Calculated properties

With DFT-PBEsol, we obtain for a neutral missing Nb atom (12-fold site) in Nb5Se4 in I4/m, No. 87 (27-site supercell, μ_Se at the Se-rich limit) a formation energy of 0.54 eV.
With DFT-PBE, we obtain for a neutral missing Hf atom (site 1 of 2) in Hf2TiGeO8 in Cm, No. 8 (36-atom supercell) a mean outward relaxation of the nearest neighbours around the defect of 0.205 angstrom and a largest displacement magnitude among host-lattice atoms of 0.671 angstrom.
Calculations on the (010) face of ZrTiSi2 in Pmc2_1, No. 26 (t_film = 5.1 Å) with DFT (LDA) yield a D(E) averaged from about 0.2 eV below to about 0.2 eV above EF of 1.148 states/eV per atom.
With vdW-DF-C09, we obtain for the (11-20) face of Ga3AlP3As in R3m, No. 160 (t_film = 9.7 Å) a VBM depth below vacuum of 5.22 eV.
With PET-OMAD-S (machine-learned potential), we obtain for the (100) face of Li2Bi2Se3S in Imm2, No. 44 (t_film = 14.0 Å) a γ_surf of 0.27 J m⁻².
With DFT-PBE, we obtain for a neutral missing As atom in gallium arsenide in Cmc2_1, No. 36 ((10-10)-oriented, in-plane biaxial strain of +1%, supercell size 32 atoms) (remark: doubtful) a net spin magnetic moment per cell of 0.044 Bohr magnetons and a largest on-site spin moment of 0.007 Bohr magnetons.
Calculations on nickel disilicide in Fm-3m, No. 225 with DFT-PBE yield a D(E) averaged from about 0.2 eV below to about 0.2 eV above EF of 0.304 states/eV per atom and an average band velocity magnitude at EF of 6.839 10⁵ m/s.
With SevenNet-0 (machine-learned potential), we obtain for Si2CGe in Pmn2_1, No. 31 an E_f of 0.20 eV per atom.
With PBE0@PBE, we obtain for a (10-10) film of InN (about 12 Å thick, with Ga for the outermost In) an EA of 4.99 eV.
Calculations on the (100) face of lithium calcium silicate in I-42m, No. 121 (t_film = 5.0 Å) with DFT-PBEsol yield a calculated minimum direct energy gap of 3.551 eV.
Calculations on a neutral C vacancy in MgCNi3 in Pm-3m (35-atom cell, from the pure elements) with DFT-PBE yield a formation energy of -0.18 eV.
In experiments on Mo0.25W0.75S2 (alloy, P63/mmc), the optical gap is 1.9 eV (1 layer, reflectance contrast at room temperature). Calculations on a neutral Li interstitial in W3MoS8 in Pmm2 (24-atom cell) with PBE+D3(BJ) yield a calculated maximum gap around the Fermi energy of 0.777 eV and a calculated energy separation between the highest filled and lowest empty states of 0.000 eV.
Calculations on the (11-20) face of L11 NiCu (t_film = 6.2 Å) with BLYP yield a work function Φ of 4.09 eV.
With DFT-HSE06, we obtain for the (11-20) face of Ge3Si in P3m1, No. 156 (5.9 Å layer with hydrogen surface passivation) an EA of 2.75 eV.
Calculations on MgZnSSe in P3m1, No. 156 with AM05 yield a calculated maximum gap around the Fermi energy of 1.845 eV and a calculated energy separation between the highest filled and lowest empty states of 1.845 eV.
With PET-MAD-S 1.6 (machine-learned potential), we obtain for Ag3Br2I in I4/mmm a G_Hill of 7.72 GPa, an aggregate Young's modulus Y (VRH) of 21.77 GPa, an elastic stiffness c11 of 52.74 GPa, an elastic stiffness c12 of 33.63 GPa, an elastic stiffness c13 of 31.89 GPa and an elastic stiffness c33 of 66.81 GPa.
With DFT-PBE, we obtain for a neutral O vacancy in CdO in Fm-3m (32-atom cell, O-rich) a formation energy of 2.57 eV.
Calculations on a neutral missing Ga atom (site 3 of 4) in InGa4P3As2 in Cm, No. 8 (30-atom supercell) with DFT-PBE yield a calculated energy separation between the highest filled and lowest empty states of 0.000 eV.
Calculations on the (11-20) surface of Al3P2As in P3m1 (9.9 Å film) with RPBE+D3 (remark: doubtful: it includes the strain energy of another functional's geometry) yield a γ_surf of 0.98 J m⁻².
With DFT-PBEsol, we obtain for Cl substituting for S in wurtzite CdS in P63mc (1 in 18) a lattice parameter a of 4.148 angstrom, a c lattice constant of 6.774 angstrom, an average distance from the impurity site to the 4 nearest atoms of 2.763 angstrom and an atomic volume change ΔΩ/Ω0 of 1.715 %.
Experiment gives bulk MoGe2 (phase not stated) a band gap of 0 eV (metallic, no gap). Calculations on the (001) face of alpha-molybdenum digermanide (t_film = 17.1 Å) with DFT-PBEsol yield a calculated bandgap of 0.00 eV.
Calculations on Mg4SnSiO8 in F-43m with DFT-HSE06 yield a calculated maximum gap around the Fermi energy of 5.030 eV and a calculated energy separation between the highest filled and lowest empty states of 5.030 eV.
Experimentally, BaSe (cubic, Fm-3m) has an electron affinity of 0.95 eV (298 K). Calculations on the (110) face of B1 barium selenide (t_film = 9.3 Å) with DFT-PBE yield an EA of 2.00 eV.
Calculations on FeAg3 in Pm-3m with EAM (force field) (remark: not the ground state) yield a mean atomic volume of 16.0 Å³/atom.
With DFT-PBEsol, we obtain for the (010) face of Ca2Ge2Se3Te3 in Cm, No. 8 (t_film = 9.6 Å) a VBM depth below vacuum of 4.80 eV.
When SnO2 (P42/mnm) is measured, the electron affinity is 4.8 eV. With DFT-PBE, we obtain for the (001) face of cassiterite (tin dioxide) (t_film = 4.9 Å) an EA of 5.74 eV.
Calculations on a sheet of Sn2Ge2Se5S3 with DFT-PBEsol yield a mixing enthalpy ΔH_mix with respect to SnGeSe4 and SnGeS4 in the same 2D structure of -0.233 meV atom⁻¹.
With PET-OMAD-S (machine-learned potential), we obtain for the (001) face of MnP-type platinum silicide (t_film = 8.9 Å) a γ_surf of 1.67 J m⁻².
As measured, bulk AlZr (Cmcm) has a band gap of 0 eV (metallic, no gap). With DFT-r2SCAN, we obtain for the (11-20) face of AlZr in P-6m2, No. 187 (t_film = 6.1 Å) a calculated bandgap of 0.00 eV.
With DFT-r2SCAN, we obtain for the (10-10) surface of Li2HfF6 in P-31m (4.3 Å film) (remark: doubtful: it includes the strain energy of another functional's geometry) a γ_surf of 0.38 J m⁻².
Calculations on neutral interstitial O in titanium nitride in Immm, No. 71 ((110)-oriented, in-plane biaxial strain of +1%, supercell size 32 atoms) with DFT-PBEsol yield a D(E) averaged from about 0.4 eV below to about 0.4 eV above EF of 0.416 states/eV per atom.
Calculations on AgPd3 in Pm-3m with DFT-PBE yield a bulk modulus of 146 GPa.